formula; space group; system; functional; remark; result; measured
TaNi₂; Fd-3m, No. 227; -; EAM (force field); -; volume 12.6 Å³ per atom; TaNi2 (I4/mmm): volume 13.11 Å³/atom (diffraction)
RbGaBr₆; P1, No. 1; -; DFT-PBEsol; -; energy of formation -1.06 eV per atom; -
InGaAl₂Sb₄; I-4, No. 82; -; DFT-PBEsol; without LO-TO splitting; top optical phonon 317 cm⁻¹; -
ZrRuN; P4/nmm, No. 129; -; DFT-r2SCAN; -; volume 12.8 Å³ per atom; -
BaAuSn; P6₃/mmc, No. 194; +0.75% isotropic strain within the (11-20) plane; DFT-HSE06; without LO-TO splitting; top optical phonon 148 cm⁻¹; -
In2GaAlP4; P3m1; -; DFT-PBEsol; -; volume 22.8 Å³ per atom; -
Mg₂PtAg; Fm-3m, No. 225; -; DFT-r2SCAN; -; "electron-phonon coupling constant λ 0.250; electrons' mean free path at 300 K 22.33 nm"; -
K₂SBr₆; Fm-3m, No. 225; -; DFT-HSE06; -; "density 3.454 g/cm³; mean distance to the nearest neighbour 2.744 Å; lattice constant a 10.43 Å; mean distance from the Br site to its first shell of neighbours 2.474 Å"; -
InAl3N2As2; P3m1; -; DFT-PBEsol; without LO-TO splitting; top optical phonon 670 cm⁻¹; -
Ge4S2SeTe; P4mm; -; SevenNet-0 (machine-learned potential); -; lowest optical phonon at the zone centre (negative if imaginary) -159.5 cm⁻¹; -
PbZnSn2Sb4; I-4; at 4.5 GPa; DFT-PBEsol; -; lowest optical phonon at the zone centre (negative if imaginary) -31.69 cm⁻¹; -
ZrPdP; P-62m, No. 189; -; DFT-PBEsol; -; energy of formation -1.18 eV per atom; -
LaTeSe₂O; P4/nmm, No. 129; -; SevenNet-l3i5 (machine-learned potential); -; "shear modulus (Hill average) 19.97 GPa; Young's modulus (Hill average) 53.65 GPa; elastic constant C11 99.53 GPa; elastic constant C12 57.53 GPa; elastic constant C13 32.05 GPa; elastic constant C33 80.52 GPa"; -
CaY₂F₈; C2/m, No. 12; -; DFT-HSE06; -; "density 3.527 g/cm³; mean distance to the nearest neighbour 2.187 Å; lattice constant a 9.409 Å; lattice constant b 6.976 Å; lattice constant c 5.484 Å; β of the conventional cell 104.7 °"; -
Ta₃SnPb₂Se₆; P-62m, No. 189; -; DFT-HSE06; -; energy of formation -0.74 eV per atom; -
Al2PSb; R3m; -; DFT-PBEsol; -; volume 24.5 Å³ per atom; -
YMnSi; P4/nmm, No. 129; in the LaMnSi lattice; rVV10; without LO-TO splitting; top optical phonon 321 cm⁻¹; -
TiSi₃C₄; P3m1, No. 156; -; DFT-HSE06; -; theoretical smallest direct gap 2.187 eV; -
CuHg₂InSe₄; I-4, No. 82; -; DFT-r2SCAN; -; volume 26.9 Å³ per atom; -
CoNiCuSn₂; P3m1, No. 156; +2% isotropic strain within the (11-20) plane; DFT-r2SCAN; -; lowest optical phonon at the zone centre (negative if imaginary) 98.99 cm⁻¹; -
La₄Ru₄Si₃Ge; I4mm, No. 107; at 1.5 gigapascals; DFT-PBEsol; -; lowest optical phonon at the zone centre (negative if imaginary) 85.69 cm⁻¹; -
BeHg₃Te₂S₂; Cmm2, No. 35; -; HISS+SOC; doubtful: the cell and its end members may not have kept one structure; energy of mixing from BeHg3Te4 and BeHg3S4 in the P-43m structure 40.28 meV/atom; -
Ba₃OSe₂; P-3m1, No. 164; in the Ba₃OS₂ lattice; DFT-PBEsol; -; theoretical smallest direct gap 1.729 eV; -
Rb₄AuI₃; Cmmm, No. 65; -; DFT-PBEsol; -; "shear modulus (Hill average) 5.20 GPa; Young's modulus (Hill average) 13.47 GPa; Poisson's ratio (Hill average) 0.295; longitudinal speed of sound in a polycrystal 2.093 km/s; transverse speed of sound in a polycrystal 1.128 km/s"; -
Cd2ZnTe3; Cmc21; -; r²SCAN+rVV10; doubtful: it includes the strain energy of another functional's geometry; energy of formation -0.50 eV per atom; -
ordered Sn₀.₂₅Ge₀.₇₅S; Pm, No. 6; -; N12-SX; -; theoretical band gap 1.59 eV; Sn0.25Ge0.75S (Pnma): band gap 1.4 eV (nanostructure, diffuse reflectance)
ScZn₅; F-43m, No. 216; -; HISS; -; volume 16.1 Å³ per atom; -
Heusler TiRu2Sn; Fm-3m; -; SevenNet-l3i5 (machine-learned potential); -; volume 15.7 Å³ per atom; -
InGa₄P₃As₂; R3m, No. 160; uniaxial strain ε = +1% along [11-20]; DFT-HSE06; -; "lattice constant a 3.987 Å; lattice constant c 48.85 Å; density 4.685 g/cm³; mean distance to the nearest neighbour 2.401 Å; shortest distance from In to its first shell of neighbours 2.496 Å; longest distance from In to its first shell of neighbours 2.632 Å"; -
In₂AlGaTe₄; I-42m, No. 121; -; rVV10; -; energy of formation -0.34 eV per atom; -
CdAs2; P43212; -; DFT-r2SCAN; -; theoretical smallest direct gap 1.127 eV; -
Sr2Co2GaGe; P4mm; on the lattice of Sr2Ir2GaGe; DFT-HSE06; "doubtful: the cells may be in different spin or electronic states, so their differences needn't come from the stated change; without LO-TO splitting"; top optical phonon 252 cm⁻¹; -